- TlAlPAs (P3m1, No. 156): HSE06 hybrid DFT calculated smallest direct gap 0.843 eV
- K4HgP2 (R-3m): PBE0@PBE calculated smallest direct gap 2.413 eV
- Cu2ZnZrS4 (I-4, No. 82): HSE06 hybrid DFT calculated smallest direct gap 2.498 eV
- ZnGeBr6, 2D sheet: PBE0@PBE calculated smallest direct gap 3.285 eV
- ordered Ge0.5Si0.5C (P-6m2, No. 187): HSE03 calculated smallest direct gap 0.822 eV
- Hf3SSe5 (R3, No. 146), +0.5% biaxial strain in the (0001) plane: DFT-LDA calculated smallest direct gap 1.170 eV
- ordered CdSe0.5Te0.5 (P3m1, No. 156): PW91 calculated smallest direct gap 0.279 eV
- Ga6P3As2Sb (P3m1, No. 156): PBE0 (remark: doubtful: the step to a band edge, which was taken from another method's bands, may not hold here) calculated smallest direct gap 0.588 eV
- MgCd7Se3Te5 (Cm, No. 8), +1% uniaxial strain along [010]: HSE06@PBE calculated smallest direct gap 1.305 eV
- BaAg2O2 (I41/amd), +1% biaxial strain in the (110) plane: HSE06@PBE calculated smallest direct gap 3.014 eV
- NaAuO (Cmme, No. 67), on the lattice of InAuO: r2SCAN meta-GGA calculated smallest direct gap 2.029 eV
- HfSiO4 (Ima2, No. 46), at 3 GPa: r2SCAN meta-GGA calculated smallest direct gap 4.976 eV
- Ge2Sb2S2Te3 (Cm): r2SCAN meta-GGA calculated smallest direct gap 0.427 eV
- ZnMnO3 (I4/mcm, No. 140): HSE06 hybrid DFT (remark: doubtful: the step to a band edge, which was taken from another method's bands, may not hold here) calculated smallest direct gap 1.968 eV
- PTaF8 (Cmmm): PBE+D3(BJ) calculated smallest direct gap 2.583 eV
- B2 CsBr: PBE+SOC calculated smallest direct gap 4.236 eV; vs measured: band gap 7.3 eV (CsCl type, mostly low-temperature values)
- Sn2Sc2Se5 (Cm): HSE06 hybrid DFT calculated smallest direct gap 1.752 eV
- Na2PdC2 (P-3m1, No. 164), +2% biaxial strain in the (0001) plane: HSE06@PBE calculated smallest direct gap 1.684 eV; vs measured: unstrained Na2PdC2 (P-3m1): smallest direct gap 2.09 eV (powder, diffuse reflectance)
- La2ZnTiO6 (Fm-3m, No. 225): HSE06 hybrid DFT calculated smallest direct gap 4.590 eV; vs measured: La2ZnTiO6 (P21/c): band gap 3.9 eV (powder, diffuse reflectance)
- HfPtS4 (P2/m, No. 10), +2% biaxial strain in the (100) plane: DFT-LDA calculated smallest direct gap 0.783 eV
- HfZrSnS6, 2D sheet, +2.4% biaxial strain in its plane: HSE06 hybrid DFT calculated smallest direct gap 1.823 eV
- Ga5AlN6 (R3, No. 146), -0.5% uniaxial strain along [0001]: HSE06@PBE calculated smallest direct gap 3.577 eV
- InGaAlSb3 (P3m1, No. 156): rSCAN (remark: doubtful: the gap is so narrow that the bands may be crossed or inverted) calculated smallest direct gap 0.024 eV
- ordered Sn0.25Ge0.75O2 (Immm, No. 71): DFT (PBEsol) calculated smallest direct gap 1.185 eV